Simulation summary

* Ag$_2$PbSiO$_4$ (space group Pmmm): PBE+D3(BJ) theoretical density 8.443 g/cm^3, mean nearest-neighbour (NN) spacing 2.135 Å, a 2.799 Å, cell length b 4.551 Å, c 7.953 Å, mean bond length between the Ag site and its 4 nearest neighbours 2.426 Å
* SnHfSiO6 (space group P2221), P2221 order with 100% unlike pairs: PBE theoretical density 3.807 g/cm^3, mean nearest-neighbour (NN) spacing 1.769 Å, a 5.961 Å, cell length b 6.359 Å, c 9.696 Å
* γ-Si3N4 (space group Fd-3m): PBE theoretical density 3.943 g/cm^3, mean nearest-neighbour (NN) spacing 1.817 Å, a 7.789 Å, mean radius of the first coordination shell around the silicon site 1.865 Å [lab value: density = 4.012 g/cm³ (γ (cubic spinel), polycrystal), a = 7.738 Å (cubic spinel (gamma), powder, quoted from earlier experiment)]
* YZr (space group P-6m2): PBE theoretical density 5.489 g/cm^3, mean nearest-neighbour (NN) spacing 3.338 Å, a 3.419 Å, c 5.383 Å, mean bond length between the Y site and its 12 nearest neighbours 3.378 Å
* VMo$_2$Si$_6$ (space group Fmmm): PBE theoretical density 5.659 g/cm^3, mean nearest-neighbour (NN) spacing 2.593 Å, a 4.528 Å, cell length b 7.864 Å, c 13.56 Å, mean bond length between the Mo site and its 10 nearest neighbours 2.618 Å
* AgCu$_2$Cl$_3$ (space group I-4m2): PBEsol theoretical density 4.604 g/cm^3, mean nearest-neighbour (NN) spacing 2.335 Å, a 3.770 Å, c 17.32 Å, mean bond length between the Cl site and its 4 nearest neighbours 2.379 Å
* AuAgBr$_2$ (space group R3m): PBEsol theoretical density 6.790 g/cm^3, a 4.396 Å, mean bond length between the Br site and its 4 nearest neighbours 2.655 Å
* ZrMoN$_2$ (space group P-6m2): PBEsol theoretical density 7.122 g/cm^3, mean nearest-neighbour (NN) spacing 2.093 Å, a 3.625 Å, c 4.409 Å, mean bond length between the Zr site and its 5 nearest neighbours 2.138 Å
* Mn$_4$SeTe$_3$ (space group P4mm): PBE+D3(BJ) (remark: not the ground state) theoretical density 6.968 g/cm^3, mean nearest-neighbour (NN) spacing 2.486 Å, a 3.639 Å, c 12.26 Å, mean bond length between the Mn site and its 8 nearest neighbours 2.541 Å
* Pb$_2$TiZrO$_6$ (space group Pmm2): PBE theoretical density 7.480 g/cm^3, mean nearest-neighbour (NN) spacing 2.039 Å, a 4.022 Å, cell length b 7.965 Å, c 4.500 Å, mean bond length between the Zr site and its 6 nearest neighbours 2.147 Å
* Mg₄SSeTe₂ (space group P3m1, #156): PBE theoretical density 3.269 g/cm^3, mean nearest-neighbour (NN) spacing 2.622 Å, a 4.366 Å, c 14.26 Å, mean bond length between the Mg site and its 4 nearest neighbours 2.679 Å
* tetragonal rutile tin dioxide: PBE theoretical density 6.654 g/cm^3, mean nearest-neighbour (NN) spacing 2.087 Å, a 4.820 Å, c 3.238 Å, mean bond length between the Sn site and its 6 nearest neighbours 2.088 Å [lab value: density = 7 g/cm³ (288 to 298 K), a = 4.738, c = 3.187 Å (tetragonal)]
* scandium monoselenide (space group P6$_3$mc): PBE+D3(BJ) theoretical density 3.954 g/cm^3, mean nearest-neighbour (NN) spacing 2.594 Å, a 3.943 Å, c 7.732 Å, minimum Sc–neighbor distance d$_{min}$ 2.594 Å
* tetranickel nitride (space group R-3m): PBE theoretical density 8.143 g/cm^3, mean nearest-neighbour (NN) spacing 2.153 Å, a 2.616 Å, c 25.68 Å, minimum Ni–neighbor distance d$_{min}$ 1.948 Å
* strontium zirconate (space group Imma): PBEsol theoretical density 5.507 g/cm^3, mean nearest-neighbour (NN) spacing 2.166 Å, a 5.790 Å, cell length b 8.131 Å, c 5.811 Å, minimum Zr–neighbor distance d$_{min}$ 2.084 Å [lab value: SrZrO3 (Pnma): density = 5.48 g/cm³]
* 3R-niobium disulfide (space group R3m): PBE+D3(BJ) theoretical density 4.705 g/cm^3, mean nearest-neighbour (NN) spacing 2.464 Å, a 3.299 Å, c 17.64 Å, mean bond length between the Nb site and its 6 nearest neighbours 2.466 Å [lab value: density = 4.4 g/cm³ (rhombohedral, 298 K), a = 3.33, c = 17.91 Å (rhombohedral)]
* SnSi$_2$O$_6$ (space group C2): PBEsol theoretical density 3.533 g/cm^3, mean nearest-neighbour (NN) spacing 1.662 Å, a 9.198 Å, cell length b 4.869 Å, c 5.687 Å, lattice parameter β (conventional cell) 90.69 degrees
* Li$_2$CuAs (space group Fm-3m): PBEsol theoretical density 4.855 g/cm^3, mean nearest-neighbour (NN) spacing 2.567 Å, a 5.929 Å, mean bond length between the As site and its 8 nearest neighbours 2.567 Å
* Co3Cu3Sb2 (space group P4mm): PBEsol theoretical density 9.675 g/cm^3, mean nearest-neighbour (NN) spacing 2.598 Å, a 3.739 Å, c 7.502 Å, mean bond length between the Cu site and its 12 nearest neighbours 2.672 Å
* zirconium silicon selenide (space group P4/nmm): PBE+D3(BJ) theoretical density 6.110 g/cm^3, mean nearest-neighbour (NN) spacing 2.673 Å, a 3.590 Å, c 8.361 Å, mean bond length between the Se site and its 4 nearest neighbours 2.741 Å [lab value: density = 5.98 g/cm³ (tetragonal, X-ray density), a = 3.623 Å (tetragonal)]
* ScGaN$_2$ (space group Imma): PBEsol theoretical density 5.721 g/cm^3, mean nearest-neighbour (NN) spacing 2.146 Å, a 6.210 Å, cell length b 8.676 Å, c 6.150 Å
* In$_2$B$_3$N$_4$P (space group R3m): PBE+D3(BJ) theoretical density 5.703 g/cm^3, mean nearest-neighbour (NN) spacing 1.767 Å, a 2.783 Å, c 45.46 Å, mean radius of the first coordination shell around the indium site 2.118 Å
* AgAu2Sn (space group F-43m): PBEsol theoretical density 13.93 g/cm^3, mean nearest-neighbour (NN) spacing 2.885 Å, a 6.664 Å, mean bond length between the Au site and its 8 nearest neighbours 2.885 Å
* Fe2Co7Pt (space group P3m1): PBE theoretical density 10.19 g/cm^3, mean nearest-neighbour (NN) spacing 2.479 Å, a 2.563 Å, c 20.61 Å, mean bond length between the Pt site and its 12 nearest neighbours 2.627 Å